First-principles data

formula, symmetry, case, expt., theory, remark, calculated bandgap energy [eV]
Cs2GeO2Se, P21/c, -, -, r2SCAN+rVV10, -, 3.22
NaPrO2, I41/amd, -, -, HSE, 4f levels left out, 4.76
ordered Hf2In2.5Al0.5, P4/m, -, -, r2SCAN+rVV10, -, 0.00
Cs2ZrO3, Cmcm, -, -, an optimally tuned hybrid with spin-orbit coupling, -, 6.32
GeSiS4, I-4, -, -, HSE, -, 3.64
BaPb4Zr5O15, Cm, -, -, HSE, -, 4.27
TmAgS2, I41md, -, -, DD-RSH-CAM, 4f levels left out, 2.34
Ba8Ge7SiO24, P1, -, -, HSE, -, 5.45
NaZnAs, P4/nmm, -, -, r2SCAN+rVV10, -, 0.94
NiAs-type CoSb, -, -, -, r2SCAN+rVV10, -, 0.00
Ba2PrGaS5, Fmmm, -, -, HSE, 4f levels left out, 2.49
In2BiAs, P-4m2, -, -, r2SCAN+rVV10, -, 0.00
Cd2GeO4, Pnma, -, "band gap 3.15 eV (powder, photoelectrolysis spectra)", HSE, -, 3.06
Ni14Pt2Si16C, P1, no spin, -, r²SCAN, -, 0.00
YAlC, Cmcm, -, -, HSE, -, 0.00
Al4(P2S6)3, C2, -, -, HSE06+D3, -, 3.16